[PBEsol] matlockite-type CaFI (P4/nmm): C33 = 17.06 GPa, C44 = 9.13 GPa, νH = 0.211, longitudinal wave velocity of the polycrystalline aggregate = 3.078 km/s, vt (polycrystal) = 1.862 km/s, Debye temperature ΘD from the average sound velocity = 213.2 K
[PBEsol] GaAlAs2 (P-4m2), on the lattice of GaAlP2: C33 = 150.1 GPa, C44 = 55.45 GPa
[PW91] ordered Sc0.5Al0.5N (P4/mmm, #123): C33 = 375.9 GPa, C44 = 199.7 GPa
[rev-vdW-DF2] BAs (boron monoarsenide) (P-6m2, #187): C33 = 24.23 GPa, C44 = 5.71 GPa
[WC] ordered Mg0.5Hg0.5S (P-4m2, #115): C33 = 60.90 GPa, C44 = 22.52 GPa, νH = 0.378, longitudinal wave velocity of the polycrystalline aggregate = 3.968 km/s, vt (polycrystal) = 1.760 km/s, Debye temperature ΘD from the average sound velocity = 203.8 K
[PBEsol] ordered MgS0.5Se0.5 (P-4m2, #115): C33 = 63.09 GPa, C44 = 24.39 GPa, νH = 0.358, longitudinal wave velocity of the polycrystalline aggregate = 5.263 km/s, vt (polycrystal) = 2.477 km/s, Debye temperature ΘD from the average sound velocity = 284.4 K
[r2SCAN] Lu2O3 (lutetium sesquioxide) (P-4m2, #115): C33 = 239.8 GPa, C44 = 24.87 GPa, νH = 0.330, longitudinal wave velocity of the polycrystalline aggregate = 4.623 km/s, vt (polycrystal) = 2.331 km/s, Debye temperature ΘD from the average sound velocity = 318.1 K; vs measured: Lu2O3 (Ia-3): Poisson's ratio = 0.287 (293 K); Lu2O3 (Mn2O3 type, Ia-3): longitudinal speed of sound = 5.073 km/s (polycrystal, 293 K, 96% dense, resonance), transverse speed of sound = 2.772 km/s (polycrystal, 293 K, 96% dense, resonance), Debye temperature = 376.1 K (polycrystal, 293 K, from elastic constants, 96% dense)
[PBEsol] wurtzite cadmium(II) selenide: C33 = 83.79 GPa, C44 = 13.03 GPa, νH = 0.369, longitudinal wave velocity of the polycrystalline aggregate = 3.588 km/s, vt (polycrystal) = 1.635 km/s, Debye temperature ΘD from the average sound velocity = 180.6 K; vs measured: C33 = 84.3 GPa (hexagonal, single crystal, 298 K), C44 = 13.15 GPa (single crystal, 298 K), Poisson's ratio = 0.37, longitudinal speed of sound = 3.68 km/s (polycrystal, 295 K, ultrasonic pulse-echo), transverse speed of sound = 1.622 km/s (polycrystal, 295 K, ultrasonic pulse-echo), Debye temperature = 181 K
[r2SCAN] InBPSb (R3m, #160), at 3 GPa: C33 = 212.5 GPa, C44 = 39.46 GPa, νH = 0.264, longitudinal wave velocity of the polycrystalline aggregate = 5.375 km/s, vt (polycrystal) = 3.045 km/s, Debye temperature ΘD from the average sound velocity = 364.6 K
[r2SCAN] TaC (tantalum(IV) carbide) (P-62m, #189): C33 = 582.6 GPa, C44 = 134.7 GPa
[PBEsol] wurtzite magnesium telluride: C33 = 56.17 GPa, C44 = 9.86 GPa
[PBEsol] InAlO3 (P63/mmc), on the lattice of InGaO3: C33 = 255.1 GPa, C44 = 103.8 GPa, νH = 0.268, longitudinal wave velocity of the polycrystalline aggregate = 6.971 km/s, vt (polycrystal) = 3.925 km/s, Debye temperature ΘD from the average sound velocity = 574.7 K
[r2SCAN] body-centered tetragonal zinc monoxide: C33 = 240.9 GPa, C44 = 33.15 GPa, νH = 0.385, longitudinal wave velocity of the polycrystalline aggregate = 5.791 km/s, vt (polycrystal) = 2.505 km/s, Debye temperature ΘD from the average sound velocity = 364.6 K; vs measured: ZnO (P63mc): Poisson's ratio = 0.34, longitudinal speed of sound = 6.33 km/s; ZnO (wurtzite, P63mc): Debye temperature = 415.8 K (single crystal, 293 K, from elastic constants, ultrasonic pulse); ZnO (zincite, P63mc): transverse speed of sound = 2.95 km/s
[LDA] KLi2BN2 (I4/mmm): C33 = 109.2 GPa, C44 = 19.35 GPa
[PBE] GeO2 (P42/mnm), on the lattice of TiO2: C33 = 385.9 GPa, C44 = 97.89 GPa, νH = 0.169, longitudinal wave velocity of the polycrystalline aggregate = 6.576 km/s, vt (polycrystal) = 4.150 km/s, Debye temperature ΘD from the average sound velocity = 617.4 K; vs measured: unstrained GeO2 (P42/mnm): C33 = 599.4 GPa (single crystal, ultrasonics), C44 = 161.5 GPa (single crystal, ultrasonics); unstrained GeO2 (rutile, P42/mnm): longitudinal speed of sound = 8.56 km/s (293 K, Hill average of single-crystal elastic constants, ultrasonic pulse), transverse speed of sound = 4.9 km/s (298 K); unstrained GeO2 (tetragonal, P42/mnm): Poisson's ratio = 0.26 (isotropic average), Debye temperature = 870 K
[PBE+D3(BJ)] PtSeTe (P3m1, #156): C33 = 76.14 GPa, C44 = 46.45 GPa
[PBEsol] 2H-carborundum (P6_3mc, #186), started as wurtzite: C33 = 545.2 GPa, C44 = 150.0 GPa, relative energy E_rel (reference: P63mc structure) = 2.92 meV atom⁻¹, νH = 0.174, Vickers hardness (empirical model) = 27.89 GPa, longitudinal wave velocity of the polycrystalline aggregate = 12.07 km/s; vs measured: SiC (phase not stated): Knoop hardness = 2500 kgf/mm² (100 g load, average), longitudinal speed of sound = 12200 m/s (ceramic, density 3.1 g/cm3, acoustic microscopy pulse echo); SiC (α (mainly 6H), P63mc): Poisson's ratio = 0.16 (ceramic, hot-pressed, Al-based sintering aid, ultrasonic wave speeds)
[PBE+D3(BJ)] CdBrI (P-4m2, #115), on the lattice of HgBrI: C33 = 13.95 GPa, C44 = 5.78 GPa
[optB88-vdW] trigonal tellurium (P3_121, #152): C33 = 62.76 GPa, C44 = 30.41 GPa, νH = 0.249, longitudinal wave velocity of the polycrystalline aggregate = 2.758 km/s, vt (polycrystal) = 1.594 km/s, Debye temperature ΘD from the average sound velocity = 159.9 K; vs measured: C33 = 70.8 GPa (trigonal, single crystal, 298 K), C44 = 30.94 GPa (trigonal, single crystal, 298 K), Poisson's ratio = 0.33 (hexagonal), longitudinal speed of sound = 2610 m/s, transverse speed of sound = 1.41 km/s (polycrystal, 98% dense, ultrasonic pulse-echo), Debye temperature = 153 K (low-temperature value)
[PBEsol] InNbO4 (indium orthoniobate) (I-4m2, #119): C33 = 177.2 GPa, C44 = 21.70 GPa, νH = 0.397, longitudinal wave velocity of the polycrystalline aggregate = 6.393 km/s, vt (polycrystal) = 2.643 km/s, Debye temperature ΘD from the average sound velocity = 370.2 K
[r2SCAN] alpha-GeTe (R3m): C33 = 30.30 GPa, C44 = 26.78 GPa, νH = 0.197, longitudinal wave velocity of the polycrystalline aggregate = 3.262 km/s, vt (polycrystal) = 2.003 km/s, Debye temperature ΘD from the average sound velocity = 216.8 K; vs measured: Poisson's ratio = 0.27 (resonant ultrasound spectroscopy at room temperature), longitudinal speed of sound = 2.98 km/s (polycrystal, 300 K, resonant ultrasound), transverse speed of sound = 1.8 km/s (polycrystal, resonant ultrasound spectroscopy), Debye temperature = 205 K (trigonal, distorted NaCl, calorimetric, three-dimensional Debye fit, 50 K to room temperature)
[PBEsol] anatase-type zirconium(IV) oxide (I4_1/amd, #141): C33 = 221.0 GPa, C44 = 17.32 GPa, νH = 0.404, longitudinal wave velocity of the polycrystalline aggregate = 6.950 km/s, vt (polycrystal) = 2.796 km/s, Debye temperature ΘD from the average sound velocity = 390.3 K; vs measured: ZrO2 (phase not stated): Poisson's ratio = 0.31 (298 K), longitudinal speed of sound = 7020 m/s (ceramic, sample density 5.70 g/cm3), transverse speed of sound = 3660 m/s (ceramic, sample density 5.70 g/cm3)
[vdW-DF-cx] Cd2I3Cl (R-3m): C33 = 21.08 GPa, C44 = 5.86 GPa, νH = 0.278
[PBE] ordered Cd0.5Zn0.5Se (P-4m2, #115): C33 = 73.46 GPa, C44 = 27.73 GPa, νH = 0.340, longitudinal wave velocity of the polycrystalline aggregate = 3.964 km/s, vt (polycrystal) = 1.951 km/s, Debye temperature ΘD from the average sound velocity = 217.6 K